Simulation summary

Crystal, Symmetry, System, Theory, Remark, Result, expt.
Hg6SeTe5, Pmm2, -, HSE06, -, mean atomic volume 34.3 Å³ per atom, -
AlBa2O6Ta, Fm-3m, -, DSH, -, calculated band gap 6.41 eV, -
YZnNiSn2, I-4m2, -, r2SCAN, -, enthalpy of formation -0.36 eV per atom, -
Hf2NZn, P63/mmc, -, SOGGA, -, calculated band gap 0.00 eV, -
As2Co, P21/c, +0.5% [010] uniaxial strain, LC-ωPBE, -, calculated band gap 3.87 eV, "unstrained As2Co (P21/c): band gap 0.35 eV (thermal gap, approximate)"
PbS2, Pnnm, -, HSE06, -, mean atomic volume 28.3 Å³ per atom, -
Cl6Ge2RbTl, R3, -, r2SCAN, doubtful: it relaxed to a cell whose proportions differ from the given one's by over 8%, Debye temperature from elastic wave velocities 85.68 K, -
MgZn3Se2Te2, Pm, -, r2SCAN, -, effective mass of electrons 0.15 m0, -
NiP4Rh3Ru4, P-43m, -, PBEsol, -, mean atomic volume 13.5 Å³ per atom, -
Ge2LaMn2, Fmmm, -, r2SCAN, -, N(E) within ~0.4 eV of EF 0.485 states/eV per atom; spin polarization near the Fermi level -46.26 %; largest local spin magnetic moment μ_spin 4.000 Bohr magnetons, "Ge2LaMn2 (ThCr2Si2-type tetragonal, I4/mmm): ordered moment 3.13 μB (for Mn, 28 K, powder neutron diffraction)"
SrMg3Cd2, P6/mmm, -, PET-OMat-S (machine-learned potential), -, bulk modulus 33 GPa, -
MnS2Sc2Se2, P1, -, SevenNet-l3i5 (machine-learned potential), -, enthalpy of formation -1.26 eV per atom, -